As₂Ge₃Sb (C2/m), (001)-plane biaxial strain: +1.5% by HSE06+D3 → longest Ge bond length in the first coordination shell 2.656 Å, ε⊥ (normal to the (001) plane) 0.001 %
Cu₃SbSe₄ (Pmm2) by PET-OMat-S (machine-learned potential) → volume 23.4 A^3/atom [measured: Cu3SbSe4 (I-42m): volume = 22.59 Å³/atom (diffraction)]
B5P2Bi2Sb (R3m), -3.6% biaxial strain in the (11-20) plane by HISS+SOC → calculated minimum direct band gap 0.997 eV
TiSnPtS6 (R3), +2% biaxial strain in the (0001) plane by r2SCAN+D3(BJ) (remark: doubtful: the cells may differ in a second way, such as a distortion that only some of them made, so their differences needn't come from the stated change) → directionally averaged hole effective mass (harmonic mean) 0.879 m_0, E_strain 7.644 meV per atom, average in-plane stress (σxx + σyy)/2 (tensile > 0) 2.840 GPa
C10H4Cl2N4Se4 (P21/c) by r2SCAN+D3(BJ)-ATM (remark: doubtful) → average electron effective mass 0.79 m_0
CrFeV₂ (Fm3̄m) by r2SCAN → volume 11.8 A^3/atom
La4SnPTe2 (P2/m) by HSE06 → minimum optical phonon frequency ω_min at the Γ point (imaginary modes negative) 64.32 cm-1
C7H8O2Te (P-1), +0.75% uniaxial strain along [010] by rVV10 → volume 10.6 A^3/atom